First-principles data

| Compound | Space group | System | Functional | Mean atomic volume [Å3/atom] | observed |
|---|---|---|---|---|---|
| antimony(III) oxide | P2_1/c, no. 14 | -2.4% biaxial strain in the (010) plane | LDA | 15.1 | unstrained Sb2O3 (Fd-3m): volume 17.10 Å³/atom (diffraction) |